Calculated properties

At the DFT (r2SCAN) level, Cu3AsS4 (I-42m) shows a V/N of 18 A^3/atom. Measurements on Cu3AsS4 (Pmn21) find a volume of 18.27 Å³/atom (diffraction).
At the DFT (PBEsol) level, NbIr (P4/mmm) (uniaxial [100] strain of -1.5%) shows a V/N of 15 A^3/atom. In experiments on unstrained NbIr (P4/mmm), the volume is 15.68 Å³/atom (diffraction).